Task: estimate the rev-vdW-DF2 result for monoclinic As1 S2 (space group #12) (+2% strain along [010], no Poisson relaxation).
Answer: computed direct band gap 1.213 eV

Q: What does HSE06 give for monoclinic Cd4 Ge1 O8 Si1 (space group #10)?
A: The computed direct band gap is 2.432 eV and the harmonic average of the effective mass of holes over crystal directions is 2.112 mₑ.

Q: What does PBEsol give for MgWO4 (space group I41/a)?
A: The computed direct band gap is 2.895 eV.
In the lab, MgWO4 (P2/c) shows an optical gap of 4.17 eV (at an unstated temperature, by ultraviolet–visible spectroscopy, on a sample made by solid-state reaction).

Task: estimate the B1WC result for orthorhombic selenium dioxide (space group #19).
Answer: computed direct band gap 4.826 eV

Task: estimate the GW (G0W0@r2SCAN) result for monoclinic titanium zirconium tin sulfide (Ti2ZrSnS8) (space group #10).
Answer: computed direct band gap 1.392 eV

Q: What does HSE06 give for triclinic Ca10 N4 S3 Se1 (space group #1)?
A: The computed direct band gap is 2.315 eV, the shear modulus (VRH average) is 33.62 GPa, the Young's modulus E in the Hill approximation is 85.59 GPa, the Hill-averaged Poisson ratio is 0.273, the speed of sound (longitudinal, polycrystalline) is 6.222 km s⁻¹ and the polycrystalline transverse sound velocity is 3.478 km s⁻¹.

Q: What does revPBE0 give for orthorhombic Au2 Ge1 O4 Sr1 (space group #23)?
A: The computed direct band gap is 2.966 eV.

Q: What does HSE06 give for tetragonal aluminum telluride (space group #109) (+2.4% strain applied along the [110] axis)?
A: The computed direct band gap is 2.521 eV, the strain-induced change in total energy is 1.096 meV atom⁻¹ and the stress along the uniaxial loading direction (positive for tension) is 0.443 GPa.
In experiments on unstrained Al2Te3 (wurtzite, P63mc), the optical gap is 2.2 eV (300 K).

Q: What does GW (G0W0@PBE) give for orthorhombic hafnium silicate (space group #65)?
A: The computed direct band gap is 3.763 eV.

Task: estimate the GW (G0W0@HSE06) result for SnGeO4 (space group Cmmm) (-1.2% biaxial strain in the (100) plane).
Answer: computed direct band gap 4.018 eV

Task: estimate the rSCAN result for hexagonal lanthanum yttrium scandium oxide (La2YScO6) (space group #187).
Answer: computed direct band gap 2.075 eV

Task: estimate the r2SCAN0 result for orthorhombic Bi2 S2 Se1 (space group #71).
Answer: computed direct band gap 2.176 eV

Q: What does rev-vdW-DF2 give for Bi4STe5 (space group Cm) (+0.75% shear strain between [010] and [001])?
A: The computed direct band gap is 0.312 eV.

Task: estimate the r2SCAN result for trigonal indium gallium aluminum nitride (In6GaAlN8) (space group #156) (+2.4% (0001) biaxial strain, out-of-plane dimension fixed).
Answer: computed direct band gap 0.541 eV

Task: estimate the HSE06 result for alpha-B (space group R-3m) (+2.4% biaxial strain in the (11-20) plane).
Answer: computed direct band gap 2.511 eV, harmonic average of the effective mass of holes over crystal directions 0.282 mₑ, strain-induced change in total energy 14.20 meV atom⁻¹ and average in-plane normal stress (+ tensile, − compressive) 12.94 GPa
In the lab, B (amorphous) shows a smallest direct gap of 1.38 eV (film, from spectral dependence of imaginary permittivity, optical constants). In the lab, unstrained B (β-rhombohedral, R-3m) shows a hole mass of 1.8 m_e.

Q: What does revPBE0 give for Al6Se5S (space group P3m1) (at 0.5 GPa)?
A: The computed direct band gap is 3.900 eV.